r²SCAN predicts that BaLa₂Te₄ [Pnma, No. 62] has a magnetic moment of 0.00 μ_B/atom.
r²SCAN gives GdRu₂Si₂ [I4/mmm, No. 139] (remark: the magnetic order is undecided) a magnetic moment of 1.44 μ_B/atom. In experiments on it, the saturation moment per atom is 1.4 μB (ThCr2Si2-type tetragonal, forced ferromagnetic, single crystal, 5 K, magnetization).
r²SCAN+rVV10 predicts that FeNbS₃ [P2₁/m, No. 11] has a magnetic moment of 0.00 μ_B/atom.
r²SCAN predicts that Fe₃Re₇ [P2₁, No. 4] has a magnetic moment of 0.58 μ_B/atom.
r²SCAN+rVV10 gives VSe5 [Cmcm] a magnetic moment of 0.00 μ_B/atom.
r²SCAN gives YTi4N5 [Immm] a magnetic moment of 0.00 μ_B/atom.
HSEsol gives CaHgO₂ [R3̄m, No. 166] a magnetic moment of 0.00 μ_B/atom.
r²SCAN gives Sr8CaAg6 [R-3] a magnetic moment of 0.00 μ_B/atom.